First-principles data

compound; space group; method; remark; result; experiment
perovskite YCrO3; -; r²SCAN; not the ground state; "lattice constant a 5.548 Å; lattice constant b 7.552 Å; lattice constant c 5.246 Å; density 5.708 g/cm³; mean distance to the nearest neighbour 2.037 Å; shortest distance from Y to its first shell of neighbours 2.230 Å"; a = 5.243, b = 5.524, c = 7.536 Å (orthorhombically distorted perovskite, single crystal, Pbnm setting, X-ray diffraction, on the paper's own axes), density 5780 kg/m³
Ti4InN3; P63/mmc; r²SCAN; -; "lattice constant a 3.025 Å; lattice constant c 23.93 Å; density 6.098 g/cm³; mean distance to the nearest neighbour 2.208 Å"; -